Calculations on SrZn2Ge2O7 (space group Cmcm) with r2SCAN, Reuss's bound at 300 K yield a Reuss bulk modulus K_R at 300 K (r2SCAN) of 88.2 GPa.
As measured, MnS (Fm-3m) has a density of 3.99 g/cm³ (α, pycnometry) and a cohesive energy of 182.6 kcal/mol, or 3.959 eV per atom (NaCl type). Calculations on alpha-MnS (space group Fm-3m) with DFT-r2SCAN yield a calculated density of 4.18 g/cm3, an energy above the convex hull of competing phases of 45 meV atom⁻¹ and an E_coh of 4.17 eV atom⁻¹.
With r2SCAN+rVV10, we obtain for Sr5Cd2Se7 (space group C2/m) (temperature: 300) a four-phonon scattering fraction for heat-carrying modes at 300 K from the Boltzmann transport equation with r2SCAN of 20 % and a phonon mean free path at which the normalized cumulative κ_L reaches 0.5 (BTE with r2SCAN, T = 300 K) of 4.4 nm.
With anisotropic Eliashberg theory in r2SCAN, we obtain for LiPdH (space group I41md) an anisotropic Eliashberg T_c (r2SCAN) of 3.0 K.
Experimentally, PbS (Fm-3m) has a volume of 26.06 Å³/atom (250 K, diffraction). With r2SCAN+rVV10, we obtain for galena (PbS) (space group Fm-3m) an average volume per atom of 26.2 Å^3/atom.
With Boltzmann equation in PET-MAD, on a structure that the potential relaxed and DFT didn't, we obtain for GaAsO₃ (space group Pnma) (temperature: 300) a κ_C/(κ_P + κ_C) at 300 K (phonon BTE, ML potential) of 10 %, a four-phonon scattering fraction for heat-carrying phonons at 300 K (BTE, MLIP) of 4 % and a phonon MFP at 50% of cumulative κ_L at 300 K from the Boltzmann transport equation with an MLIP of 15.4 nm.
Calculations on VReO6 (space group P1) with DFT-r2SCAN yield a formation energy from the elements of -1.97 eV atom⁻¹.
With DFT-HSE06, we obtain for Bi₂InPSe₃ (space group R3m) a calculated minimum direct band gap of 1.22 eV.
With r2SCAN, averaged at 300 K, we obtain for InSnSbO₆ (space group P312) a direction-averaged hole mass of 3.82 m_0.
With r2SCAN+rVV10, we obtain for Na2SrSbH (space group P42/mmc) an electron DOS mass of 0.38 m_0, a smallest principal value of the conduction-band effective mass tensor of 0.32 m_0, a maximum directional electron effective mass of 0.56 m_0, an energy separation to the next conduction band at the CBM of 0.81 eV, a DOS effective mass m_d* for holes of 1.22 m_0 and a smallest principal effective mass of holes of 0.33 m_0.
With r2SCAN+rVV10, we obtain for RbSbTe₂ (space group R3̄m) (remark: without LO-TO splitting) a maximum zone-center phonon frequency (no LO-TO splitting) of 156 cm⁻¹.
Calculations on NaLiTa₂N₄ (space group R3̄m) with DD-r2SCANH with spin-orbit coupling yield a DD-r2SCANH minimum direct gap minus fundamental gap of 0.66 eV.
Calculations on Sb₂AsS₂ (space group C2/m) with DFT-HSE06 yield a calculated minimum direct band gap of 0.69 eV.
With DFT-r2SCAN, we obtain for CaYAlO₄ (space group I4mm) a separation ΔE between the top valence band and the next lower band at the hole band edge of 0.53 eV, a smallest vertical gap to the next band up among states near the conduction band edge of 1.47 eV, a minimum energy spacing between the highest and second-highest valence bands near the band edge of 0.10 eV, a magnitude of the exchange splitting of the conduction band edge of 0.00 eV and a magnitude of the exchange splitting of the valence band edge of 0.00 eV.
Calculations on MgIn₂S₄ (space group P4₁22) with DFT-r2SCAN yield a calculated E_gap of 1.59 eV.
With DFT-r2SCAN, we obtain for La₃MnAlS₇ (space group P6₃) a TD-DFT optical penetration depth δ_p at λ = 30.4 nm of 67.7 nm, a TD-DFT optical penetration depth δ_p at λ = 58.4 nm of 12.3 nm, a TDDFT reflectance at 30.4 nm of 0.62 %, a TDDFT reflectance at 58.4 nm of 6.0 % and a ratio of the absorption depth at 30.4 nm to that at 58.4 nm of 5.5.